Calculated properties

| formula | symmetry | system | functional | remark | result | experiment |
|---|---|---|---|---|---|---|
| Sr$_{2}$SnSe$_{4}$ | Ama2 | - | DFT-r2SCAN | - | unit-cell parameter a 10.55 angstrom; unit-cell parameter b 10.81 angstrom; c lattice constant 7.582 angstrom | - |
| Mo$_{2}$CoNiSi$_{2}$(11$\bar{2}$0) surface | R3m | 7.7 Å thick layer | DFT-HSE06 | doubtful: it includes the strain energy of another functional's geometry | surface energy γ 2.01 J/m^2 | - |
| Ir$_{5}$Rh$_{3}$ | Cmmm | - | DFT-r2SCAN | - | unit-cell parameter a 7.648 angstrom; unit-cell parameter b 7.662 angstrom; c lattice constant 3.825 angstrom | - |
| La$_{6}$Ir$_{2}$PtNi | R3 | - | DFT-HSE06 | - | density of states within about 0.4 eV of the Fermi energy 0.604 states/eV per atom | - |
| TiRhCo$_{4}$ | F$\bar{4}$3m | neutral rhodium-on-titanium antisite defect, 24-atom simulation cell | optPBE-vdW | doubtful | density of states within about 0.4 eV of the Fermi energy 1.317 states/eV per atom; spin polarization ratio near the Fermi energy -57.04 %; total spin moment per cell 27 μ_B; largest local spin magnetic moment μ$_{spin}$ 1.628 μ_B | - |
| KRh$_{2}$P$_{2}$ | I4/mmm | - | WC | - | cell volume per atom 19.4 Å³ per atom | volume 19.59 Å³/atom (diffraction) |
| wolframite-type GaTaO$_{4}$(001) surface | - | 5.0 Å thick layer | DFT-HSE06 | - | computed energy band gap 4.60 eV | bulk GaTaO4 (P2/c): band gap 4.61 eV (powder, diffuse reflectance) |
| Ti$_{3}$Pt$_{2}$NiGe$_{3}$ | P3m1 | - | DFT-PBEsol | - | cell volume per atom 16.4 Å³ per atom | - |
| RhIn$_{4}$(001) surface | P4/mmm | 12.0 Å thick layer | DFT (LDA) | - | work function Φ 4.06 eV | - |
| ZrTi$_{5}$BSb$_{2}$ | Amm2 | - | PET-OMat-S (machine-learned potential) | - | v$_{t}$ (polycrystal) 3.395 km s⁻¹; Θ$_{D}$ (elastic) 432.0 K | - |
| Sc$_{2}$VAlO$_{6}$ | R3 | zirconium substitutional on vanadium, sublattice concentration 1/4 | r2SCAN+rVV10 | - | computed maximum bandgap in the neighbourhood of the Fermi energy 2.661 eV; computed gap between the highest occupied and lowest unoccupied levels 0.000 eV | - |
| BaNi2Ge | R-3m | - | TASK | - | density of states within about 0.2 eV of the Fermi energy 0.636 states/eV per atom; average Fermi velocity 4.643 10⁵ m/s | - |
| CdSnO$_{3}$(100) surface | Pnma | 5.6 Å thick layer | DFT-HSE06 | - | mean NN distance 2.040 angstrom; distance between the top and bottom atomic planes of the slab 4.809 angstrom; shortest nearest-neighbor distance 1.970 angstrom | - |
| CaMg$_{2}$Hg$_{3}$O$_{6}$ | C2/m | - | revPBE0 | - | cell volume per atom 15.0 Å³ per atom | - |
| Ag$_{2}$HPO$_{4}$ | P3$_{1}$12 | mercury substitutional on silver (5-fold site), sublattice concentration 1/6 | DFT-r2SCAN | - | unit-cell parameter a 6.394 angstrom; c lattice constant 8.268 angstrom; mean dopant-site bond length (CN = 2) 2.484 angstrom; ΔV/V (per-atom volumes) 3.309 % | - |
| beta-SeO$_{2}$ | - | chromium substitutional on selenium (site 2 of 2), sublattice concentration 1/8 | r2SCAN+rVV10 | doubtful | largest local spin magnetic moment μ$_{spin}$ 1.544 μ_B | - |
| GaSF | - | germanium substitutional on gallium in a sheet, sublattice concentration 1/12 | DFT-r2SCAN | - | IP 6.66 eV | - |
| MgLa$_{2}$Zn | Fm$\bar{3}$m | neutral magnesium vacancy, 32 atoms per supercell, pure elements as reference | PET-OMat-S (machine-learned potential) | - | defect formation energy 0.59 eV | - |
| WMn$_{4}$Al | F$\bar{4}$3m | - | HSEsol | - | density of states within about 0.4 eV of the Fermi energy 0.443 states/eV per atom; spin polarization ratio near the Fermi energy -8.26 %; largest local spin magnetic moment μ$_{spin}$ 1.920 μ_B | - |
| Rb2LiTiCl6 | P-3m1 | (10-10) surface, 12.1 Å film | HSE12s | - | electron affinity 2.44 eV | - |
| SrPdAuSn$_{2}$ | P4/nmm | - | DFT-r2SCAN | - | density of states within about 0.2 eV of the Fermi energy 0.398 states/eV per atom | - |
| Ti3C2Si | P63/mmc | Li substituting for Ti (6-fold site), 16.7% Li | r2SCAN-L | - | density of states within about 0.4 eV of the Fermi energy 0.338 states/eV per atom | - |
| HgZn$_{2}$S$_{2}$Se | R3m | neutral zinc-on-mercury antisite defect, 24 atoms per supercell, pure elements as reference | DFT-HSE06 | doubtful: it includes the strain energy of another functional's geometry | defect formation energy -1.49 eV | - |
| Y$_{2}$Rh$_{3}$Si(10$\bar{1}$0) surface | P6$_{3}$/mmc | 4.7 Å thick layer | r2SCAN+SOC | - | computed energy band gap 0.00 eV | - |